We ran r2SCAN+U on CrP₃O₉ (space group Cc) and found that its band gap pressure coefficient is 63.0 meV/GPa, its calculated ∂Eg/∂(ln V) is -4.18 eV, its volume dependence of the magnetic moment, ∂ln m/∂ln V is 0.01 and its bulk modulus B is 66.5 GPa.

When Bi5Cu4S10 (C2/m) is measured, the density is 6.39 g/cm³ (single crystal, X-ray density, X-ray diffraction). We ran DFT (r2SCAN) on Bi₅Cu₄S₁₀ (space group C2/m) and found that its G-modulus is 21.7 GPa, its modulus of elasticity in tension is 56.9 GPa, its negative ratio of transverse to axial strain is 0.31, its density is 6.43 g cm⁻³, its bulk modulus B is 48.2 GPa and its universal anisotropy index A^U is 0.50.

We ran hybrid DFT (HSE06) on Ti₃CO₂ (space group Fddd) and found that its calculated energy gap is 0.0 eV.

When Rb₃NaCr₂Br₉ (space group P3̄m1) is calculated with r2SCAN+U+rVV10 shifted to the HSE06 gap, the ordinary index no at 589 nm (E ⊥ c) is 1.95 and the refractive index nc at 589 nm is 1.82.

When BaPd₄Ga₄ (space group I4/m) is calculated with DFT (r2SCAN), the optical dielectric constant (real part, 633 nm) is -8.7 and the ε2 at 633 nm is 15.

We ran r2SCAN+rVV10 on TlScGa₂Br₆ (space group R3) and found that its NN Sc–Br separation is 2.63 Å, its NN Ga–Br separation is 3.00 Å and its NN Tl–Br separation is 3.21 Å.

When AuZr4N3 (space group P63/mmc) is calculated with DFT (r2SCAN), the calculated SOC-corrected band gap is 0.00 eV.

We ran r2SCAN + spin-orbit coupling on C₁₄H₁₃F₃O₅ (space group P1̄) and found that its energy separation of the spin-split valence bands is 0.00 meV, its valence-band spin-splitting coefficient α is 0.00 eV Å, its conduction band spin-splitting energy is 0.00 meV and its spin-splitting parameter α of the conduction band is 0.00 eV Å.

When SrSn2O3 (space group Pcca) is calculated with r2SCAN+rVV10, the Sn 5s orbital occupancy per atom is 1.5, the centroid of the occupied Sn 5s PDOS (E_VBM = 0) is -4.25 eV, the Sn 5p orbital occupancy per atom is 1.3, the centroid of the occupied Sn 5p PDOS (E_VBM = 0) is -2.63 eV, the O 2p orbital occupancy per atom is 5.1 and the centroid of the occupied O 2p PDOS (E_VBM = 0) is -3.09 eV.

When C₁₈H₁₂N₆O₄Zn (space group C2) is calculated with r2SCAN+rVV10 shifted to the HSE06 gap, the RI (long-wavelength limit) is 1.79, the high-frequency relative permittivity is 3.19, the index of refraction n for 589 nm light is 1.84, the long-wavelength refractive-index anisotropy is 0.369, the birefringence at 589 nm is 0.417 and the Abbe number is 21.

We ran r2SCAN+rVV10 on La₄PSe₃ (space group I4/mmm) and found that its bare intraband plasma frequency ħω_p is 4.66 eV, its unscreened plasma energy (minimum over polarisation directions) is 4.10 eV, its lowest plasmon energy is 1.81 eV, its optical transparency window width ΔE above the plasmon is 0.00 eV, its solar absorptance αs (opaque) is 51 % and its daylight transmittance of a 10 nm film is 74 %.

When Sr₄ZnSi₃ (space group Pmm2) is calculated with DFT (r2SCAN), the bare intraband plasma frequency ħω_p is 1.84 eV, the unscreened plasma energy (minimum over polarisation directions) is 0.42 eV, the lowest plasmon energy is 11.40 eV, the solar absorptance αs (opaque) is 59 %, the daylight transmittance of a 10 nm film is 36 % and the spectral width of the hyperbolic regime is 0.00 eV.

When RbLiHgS₂ (space group I4̄m2) is calculated with r2SCAN+rVV10 shifted to the HSE06 gap, the ordinary index no at 589 nm (E ⊥ c) is 2.51 and the refractive index nc at 589 nm is 2.58.

We ran DFT (r2SCAN) on CaAg₂S₂ (space group P3̄m1) and found that its electron effective mass in the ab plane is 0.24 m₀ and its effective electron mass in the c direction is 0.19 m₀.

When W₂Mo₁₃ (space group P1̄) is calculated with DFT (r2SCAN), the W 5d orbital occupancy per atom is 4.8, the W 5d-band center vs. EF (occupied states) is -3.09 eV, the Mo 4d orbital occupancy per atom is 5.2 and the Mo 4d-band center vs. EF (occupied states) is -3.01 eV.

We ran r2SCAN+rVV10 shifted to the HSE06 gap on CaUBr6 (space group C2/c) and found that its refractive index at 589 nm normal to the ab plane is 1.81, its refractive index along the a axis at 589 nm is 1.84 and its refractive index for 589 nm light polarised parallel to the b-axis is 1.84.

We ran DFT (r2SCAN) on SmNi2Sb2 (space group P4/nmm) and found that its density is 8.72 g cm⁻³.

When EuAu2 (space group Imma) is calculated with DFT (r2SCAN), the EFG Vzz (Eu) is 3.03 ×10²¹ V/m², the EFG asymmetry parameter η at the Eu site is 0.67, the Eu NQCC (absolute value) is 66.2 MHz and the highest zero-field quadrupole resonance frequency of the Eu nuclei is 18.5 MHz.

We ran DFT (r2SCAN) on PbZrV₂O₈ (space group P3̄m1) and found that its NN V–O separation is 1.63 Å, its NN Zr–O separation is 2.08 Å and its NN Pb–O separation is 2.66 Å.

We ran DFT (r2SCAN) on Fe₃Co₂Ir₃ (space group Pmmm) and found that its mean atoms-in-molecules (AIM) basin volume for Fe is 10.0 Å^3, its mean atoms-in-molecules (AIM) basin volume for Co is 11.2 Å^3 and its mean atoms-in-molecules (AIM) basin volume for Ir is 17.3 Å^3.

We ran r2SCAN+rVV10 on C8H12FeN2O4S (space group Pmc21) and found that its conduction-band effective mass is 27.00 m₀.

When Zr₆C₂O₃N (space group C2/m) is calculated with DFT (r2SCAN), the Zr 4d orbital occupancy per atom is 2.7, the Zr 4d-band center vs. EF (occupied states) is -4.05 eV, the C 2p orbital occupancy per atom is 3.3, the C 2p-band center vs. EF (occupied states) is -4.15 eV, the O 2p orbital occupancy per atom is 5.0 and the O 2p-band center vs. EF (occupied states) is -6.90 eV.

When CaPdAg₃ (space group P2₁/m) is calculated with DFT (r2SCAN), the ε″ (interband, 3 eV) is 6.0 and the ε″ (interband, 5 eV) is 5.0.

We ran DFT (r2SCAN) on Zr₃Pd₄Bi₄ (space group I4̄2m) and found that its electron effective mass in the ab plane is 0.23 m₀ and its effective electron mass in the c direction is 0.94 m₀.

When ZrRh₃B (space group Pm3̄m) is calculated with DFT (r2SCAN), the L* value is 74, the a* coordinate in CIELAB color space is 4, the colour coordinate b* is -14 and the C*ab is 15.

We ran r2SCAN+U on NaCo2(SeO4)2(OH)·H2O (space group Cm) and found that its average net Bader charge per Na atom is 0.91 e, its average net Bader charge per Co atom is 1.47 e, its average net Bader charge per H atom is 0.65 e, its average net Bader charge per Se atom is 2.97 e and its average net Bader charge per O atom is -1.17 e.

When BaCa₂OsO₆(O₂) (space group P1̄) is calculated with r2SCAN shifted to the HSE06 gap, the RI (long-wavelength limit) is 2.60, the high-frequency relative permittivity is 6.75, the index of refraction n for 589 nm light is 3.13, the long-wavelength refractive-index anisotropy is 0.127, the birefringence at 589 nm is 0.604 and the threshold energy for direct absorption of 1 per micrometer is 1.28 eV.

We ran hybrid DFT (HSE06) on CsAsS (space group C2/m) and found that its calculated Eg^dir is 1.22 eV and its calculated SOC-corrected band gap is 1.16 eV.

Experiment gives MoTe2 (2H (alpha), P63/mmc) a band gap of 0.96 eV (77 K, scanning tunneling spectroscopy). When MoTe2 (space group Pmn21) is calculated with hybrid DFT (HSE06), the calculated SOC-corrected band gap is 0.00 eV.

We ran r2SCAN+rVV10 on C₁₈H₁₅Cl₃N₂Zn (space group P1̄) and found that its energy separation between the two highest valence bands is 0.16 eV.

We ran hybrid DFT (HSE06) on Sr₃Hg₂P₄ (space group C2/m) and found that its calculated SOC-corrected band gap is 0.00 eV.

We ran DFT (r2SCAN) on SrPd₄P₆ (space group C2/c) and found that its formation energy from the elements is -0.7 eV per atom.